Computed values

AlBP₂ (Pm, #6), uniaxially strained by +1% along [001] by GGA-PBE → longest distance from B to its first shell of neighbours 2.215 Å, mean transverse strain -0.183 %
scandium cobalt carbide (Sc₃CoC₄) (Immm, #71) by GGA-PBEsol → density 4.649 g/cm³, mean distance to the nearest neighbour 1.860 Å, lattice constant a 3.400 Å, lattice constant b 4.293 Å, lattice constant c 11.84 Å, mean distance from the Co site to its 4 nearest neighbours 2.033 Å; vs expt.: a = 3.393, b = 4.369, c = 11.985 Å (293 K, diffraction, on the paper's own axes)
GaAlSb2 (P-4m2) by HSEsol+SOC → computed band gap 0.68 eV
scandium aluminum nitride (Sc₂AlN₃) (I4/mmm, #139) by PET-OMat-S (machine-learned potential) → energy of formation -1.63 eV/atom
Sn₂Ge₃Se₅ (C2/m, #12) by PBE+rVV10L (remark: doubtful: it includes the strain energy of another functional's geometry) → energy of formation -0.32 eV/atom
PbGeCSi (R3m, #160), P = 4 GPa by SevenNet-l3i5 (machine-learned potential) → volume 17.7 Å³/atom
PbSiCSn (R3m, #160) by DFT-LDA (remark: doubtful: it includes the strain energy of another functional's geometry) → energy of formation 0.19 eV/atom
scandium indium aluminum nitride (ScInAlN₃) (Imm2, #44) by r²SCAN → mean electron mass 0.56 m_e
bismuth iron aluminum oxide (Bi₂FeAlO₆) (R3, #146) by HSE (remark: not the ground state) → net moment 0.50 μB/atom
Ir-Co-Ni compound IrCo₄Ni₂ (Cm, #8), shear strain of +5.4% between the [100] and [010] directions by PET-OMat-S (machine-learned potential) → energy relative to the unstrained cell 8.111 meV/atom, shear stress 4.181 GPa
Mg₈S₇Se (P3m1, #156), uniaxially strained by +0.5% along [11̄00] by HSE06@PBE → computed band gap 3.51 eV
AlB2-type HoB₂ by GGA-PBE → volume 11.9 Å³/atom; vs expt.: volume 11.85 Å³/atom (diffraction)